With DFT (PBEsol), we obtain for Cd2AsCl in P3m1 a K_0 of 32 GPa. With DFT (PBEsol), we obtain for the B4 magnesium selenide (11-20) surface (8.4-Å-thick slab) a conduction band minimum below the vacuum level of 3.52 eV. Calculations on O substituting for F in Ca3PbF8 in Pm-3m (1 in 16) with SevenNet-0 (machine-learned potential) yield an energy of substitution of 3.43 eV. Calculations on C_N (site 2 of 3) in YAl7N8 in Cmmm (x_C = 6.25%) with DFT (PBEsol) yield a unit cell dimension a of 5.905 angstrom, a b lattice parameter of 8.361 angstrom, a lattice constant c of 5.974 angstrom, an average distance from the dopant site to its 6 nearest neighbors of 2.136 angstrom and a volume change per atom of 0.953 %. Calculations on neutral Y_Nb (site 1 of 2) in LaYNb2O8 in C2 (24-atom cell, chemical potentials of the pure elements) with DFT (PBE) (remark: doubtful: it includes the strain energy of another functional's geometry) yield a formation energy of 3.49 eV. With PW91, we obtain for the (0001) surface of hexagonal WSi2 in P6222 (8.9 Å film) (remark: doubtful: it includes the strain energy of another functional's geometry) a surface energy of 1.87 J m-2. Calculations on neutral N_i in WC-type niobium mononitride (54-atom host supercell, Nb-rich regime) with DFT (r2SCAN) yield a formation energy of 6.84 eV. Calculations on the (10-10) surface of FePd in P63/mmc (9.3 Å film) with DFT (PBEsol) yield a mean nearest-neighbour distance of 2.561 angstrom, a film thickness t from the outermost nuclear positions of 7.940 angstrom and a shortest interatomic distance of 2.472 angstrom. With PET-OMat-S (machine-learned potential), we obtain for the ordered Zr0.5Ti0.5O2 (010) surface in P21/m (3.6-Å-thick slab) a surface energy of 0.46 J m-2. With DFT (PBEsol), we obtain for C_N (site 5 of 8) in ordered In0.375Ga0.25Al0.375N in Pm (x_C = 12.5%) (remark: doubtful) a net spin magnetization integrated over the cell of 0.132 Bohr magnetons and a maximum atom-resolved spin moment of 0.056 Bohr magnetons. Calculations on HfPtSi2 in Pmn21 with rev-vdW-DF2 yield a N(E) within ~0.4 eV of E_F of 0.341 states/eV per atom. Calculations on Bi_Te in ordered Hg0.5Zn0.5Se0.5Te0.5 in R3m (on 1 of 7 sublattice sites) with DFT (PBEsol) yield a unit cell dimension a of 4.249 angstrom, a lattice constant c of 21.69 angstrom, an average distance from the dopant site to its 4 nearest neighbors of 2.754 angstrom and a volume change per atom of -0.279 %. With DFT (PBEsol), we obtain for neutral Vac_Ge in beta-molybdenum digermanide in I4/mmm (27-atom host supercell, Ge-rich regime) (remark: doubtful: it includes the strain energy of another functional's geometry) a formation energy of 2.31 eV. With DFT (PBEsol), we obtain for Nb2CO in P-6m2 a N(E) within ~0.2 eV of E_F of 0.128 states/eV per atom. Calculations on the hcp iridium (0001) surface (15.6-Å-thick slab) with DFT (PBE) yield a mean nearest-neighbour distance of 2.706 angstrom, a film thickness t from the outermost nuclear positions of 13.21 angstrom and a shortest interatomic distance of 2.695 angstrom. With DFT (PBEsol), we obtain for a two-dimensional structure of Pt6TeSe10S an enthalpy of formation of -0.36 eV atom⁻¹. Calculations on the vacancy-ordered double perovskite cesium hexabromoplatinate (110) surface (3.9-Å-thick slab) with DFT (r2SCAN) yield a conduction band minimum below the vacuum level of 4.43 eV. Calculations on Ta_Nb in NbMo2 in P-3m1 (x_Ta = 16.7%) with DFT (r2SCAN) yield a unit cell dimension a of 4.511 angstrom, a lattice constant c of 2.784 angstrom, an average distance from the dopant site to its 8 nearest neighbors of 2.777 angstrom and a volume change per atom of 0.108 %. With DFT (PBE), we obtain for a neutral S vacancy in Cs2Na2TeS in P4mm (24-atom cell) a computed widest band gap in the vicinity of the Fermi level of 1.337 eV and a computed HOMO-LUMO gap of 0.745 eV. Calculations on the BaNi2As2 (001) surface in C2/m (11.7-Å-thick slab) with DFT (PBEsol) yield a N(E) within ~0.2 eV of E_F of 0.690 states/eV per atom. Calculations on the epsilon-iron monosilicide (001) surface (11.1-Å-thick slab) with DFT (PBEsol) (remark: doubtful) yield a computed band-gap energy of 0.00 eV. When bulk FeSi (cubic B20, P213) is measured, the band gap is 0.07 eV (single crystal, infrared reflectivity). Calculations on the CaMg2Bi2 (11-20) surface in P-3m1 (4.8-Å-thick slab) with hybrid DFT (HSE06) yield a computed band-gap energy of 1.71 eV. Calculations on neutral H_i in boron nitride (BN) in P-6m2 (simulation box of 36 atoms) with rev-vdW-DF2 (remark: doubtful: the moment doesn't fit the electron count, so bands are partly filled on this k-mesh) yield a net spin magnetization integrated over the cell of 0.875 Bohr magnetons and a maximum atom-resolved spin moment of 0.068 Bohr magnetons. With DFT (PBEsol), we obtain for Rb substituting for K in KNaMg2F6 in P4/mmm (1 in 4) an energy of substitution of 0.15 eV.